{"formula": "SiGe", "sg": "P6̄m2", "xc": "evGW0@r2SCAN", "computed lowest direct bandgap [eV]": 1.454}
{"formula": "Cd₂Mn₂SSe₃", "sg": "P1", "case": "+1.2% strain applied along the [001] axis", "xc": "hybrid DFT (HSE06)", "me* [m₀]": 0.19}
{"formula": "Zn₃CrO₆", "sg": "R3", "xc": "DFT (r2SCAN)", "volume [Å3/atom]": 10.6}
{"formula": "Hf₂Sn", "sg": "I4/mmm", "case": "biaxial ε∥ = +3%, (001) plane", "xc": "WC", "remark": "doubtful: the average over energy may be far from the value at the Fermi level itself, and can even change the other way", "near-Fermi-level density of states (DOS, window half-width ≈ 0.2 eV) [states/eV per atom]": 0.562}
{"formula": "Zn₂Pb₂As₃P", "sg": "C2", "xc": "vdW-DF-cx", "computed band gap [eV]": 0.00}
{"formula": "Zr₂Ir₂SnAl", "sg": "P6̄m2", "case": "at the lattice parameters of Zr₂Ir₂GaAl", "xc": "HSE03", "near-Fermi-level density of states (DOS, window half-width ≈ 0.2 eV) [states/eV per atom]": 0.511}
{"formula": "CdHfSiO₅", "sg": "C2/c", "xc": "hybrid DFT (HSE06)", "volumetric mass density [g cm⁻³]": 6.389, "average nearest-neighbor distance ⟨dNN⟩ [angstrom]": 1.791, "a-axis lattice constant [angstrom]": 7.050, "unit-cell parameter b [angstrom]": 8.656, "length of lattice vector c [angstrom]": 7.534, "conventional unit-cell parameter β [degrees]": 115.5}
{"formula": "Ag₅Zn₂", "sg": "I4/mmm", "xc": "r2SCAN+SOC", "computed band gap [eV]": 0.00}
{"formula": "Li₇Mg₅Ni₄Ag₂", "sg": "Cm", "case": "+1% biaxial strain in (001), no Poisson relaxation", "xc": "DFT-PBEsol", "computed band gap [eV]": 0.00}
{"formula": "K₃AuS₂", "sg": "R32", "xc": "MACE-MPA-0 (machine-learned potential)", "remark": "doubtful: the cell is unstable against strain in DFT", "elastic stiffness c11 [GPa]": 16.13, "elastic stiffness c12 [GPa]": 14.04, "elastic stiffness c13 [GPa]": 10.73, "elastic stiffness c33 [GPa]": 24.76, "elastic stiffness c44 [GPa]": -5.80}
{"formula": "Sr₃Y₄O₉", "sg": "R3", "xc": "DFT-PBEsol", "remark": "doubtful", "harmonic mean of the directional hole effective masses [m₀]": 1.721}
{"formula": "C5BCl2MnO5", "sg": "Fdd2", "case": "at 1 GPa", "xc": "HSE06+D3", "volume [Å3/atom]": 16.1, "experiment": "C5BCl2MnO5 (Fdd2) at ambient pressure: volume = 17.30 Å³/atom (173 K, diffraction)"}
{"formula": "InF", "case": "sheet", "xc": "HSEsol", "E_vac − E_VBM [eV]": 5.19}
{"formula": "Nb₆PdGa", "sg": "Pm3̄", "xc": "DFT-PBEsol", "heat of formation [eV per atom]": -0.19}
{"formula": "MgZnO2", "sg": "C2/m", "xc": "DFT (r2SCAN)", "volume [Å3/atom]": 9.5}
{"formula": "SrAlBr6", "sg": "Fm-3m", "xc": "AM05", "remark": "without LO-TO splitting", "highest Γ-point phonon frequency [cm-1]": 280}